Computed values

tetragonal PbSrZr₂O₆ (P4mm); PBE; density 6.431 g/cm³; mean distance to the nearest neighbour 2.168 Å; lattice constant a 4.161 Å; mean distance from the Zr site to its 5 nearest neighbours 2.079 Å
monoclinic Zr₂Ti₂Si₃Ge (Pm), (100) plane strained biaxially by -1.2%; PBE; volume 16.5 Å³ per atom
Ti2SiGeN4O2 (P1), +1% biaxial strain in the (001) plane; MACE-MPA-0 (machine-learned potential); energy relative to the unstrained cell 1.104 meV/atom; mean in-plane stress, positive in tension 1.189 GPa
tetragonal MgZn₅Sb₄ (P4̄2m); SevenNet-0 (machine-learned potential); volume 26.5 Å³ per atom
cubic NbMn₃Ag₂C (Fd3̄m); PBE; computed gap between filled and empty bands at the mesh's k-points, which can be wider than the band gap (0 if under 0.1 eV) 0.00 eV
tetragonal W₄PI (P4mm); rev-vdW-DF2; volume 18.2 Å³ per atom
monoclinic PtNiAl₂ (P2₁); MACE-MPA-0 (machine-learned potential); volume 13.6 Å³ per atom
trigonal YScInN₃ (P3m1); B3LYP; computed smallest direct gap 3.634 eV
HfTiI8 (P2); SevenNet-l3i5+D3(BJ) (machine-learned potential); shear modulus (Hill average) 6.52 GPa; Young's modulus (Hill average) 16.67 GPa; Poisson's ratio (Hill average) 0.278
A15 V3Si (Pm-3n), +3% biaxial strain in the (001) plane; r2SCAN+rVV10; computed band gap 0.00 eV; vs experimental value: unstrained V3Si (Pm-3n): band gap = 0 eV (a metal, no gap)
monoclinic Sc₃YAl₂N₆ (Cm); r2SCAN; volume 13.3 Å³ per atom
wurtzite GaP, (0001) plane strained biaxially by -1%; PBE; lattice constant a 3.844 Å; lattice constant c 6.421 Å; density 4.069 g/cm³; mean distance to the nearest neighbour 2.366 Å; shortest distance from Ga to its first shell of neighbours 2.366 Å; longest distance from Ga to its first shell of neighbours 2.390 Å; vs experimental value: GaP (P63mc): a = 3.842, c = 6.335 Å (nanostructure, synchrotron X-ray diffraction); unstrained GaP (F-43m): density = 4.13 g/cm³ (theoretical density)
monoclinic CdIn₂SnSb₄ (Cm), (001) plane strained biaxially by +1.5%; PBEsol (remark: doubtful); density of states within about 0.2 eV of the Fermi level 0.055 states/eV per atom
Pt3CoGeSi3 (Pm), -0.5% biaxial strain in the (001) plane; r2SCAN; longest distance from Si to its first shell of neighbours 2.731 Å; strain normal to the (001) plane 0.477 %
rock-salt KCl; PBEsol; volume 30.5 Å³ per atom; vs experimental value: volume = 30.94 Å³/atom (diffraction)
tetragonal RbAgO (I4/mmm), starting from the I4̄ structure; PBEsol; volume 23.9 Å³ per atom; vs experimental value: volume = 23.74 Å³/atom (diffraction)